DFT results

DFT (r2SCAN) gives CaMo2O7 (Cmme, orthorhombic) a shear modulus of 17 GPa and a Young's modulus of 40 GPa.
r2SCAN+U predicts that CrVBr6 (Fdd2, orthorhombic) has a volume of 28.3 Å³/atom.
In experiments on RbB3O5 (P212121), the volume is 12.39 Å³/atom (diffraction). DFT (PBE) predicts that RbB3O5 (rubidium triborate) (Fdd2, orthorhombic) has a volume of 14.3 Å³/atom.
LDA+U gives Ni2Fe3F10 (C2/m, monoclinic) a twist of the spin spiral, by the generalised Bloch theorem of 0 ° per nm.
hybrid DFT (HSE06) gives ZnCl2 (zinc chloride) (Pa-3, cubic) a calculated least direct gap of 3.67 eV.
DFT (r2SCAN) predicts that Ba2NbN3 (C2/c, monoclinic) has a volume of 20.2 Å³/atom.
r2SCAN+U+rVV10 gives MnVO4 (C2/c, monoclinic) a volume of 11.9 Å³/atom.
PBE force theorem predicts that antiperovskite Co3PdN (transition: Curie) has a Curie-Weiss temperature by the force theorem of 971 K, a magnon bandwidth by the force theorem of 382 meV and a spin-wave stiffness by the force theorem of 435 meV Å².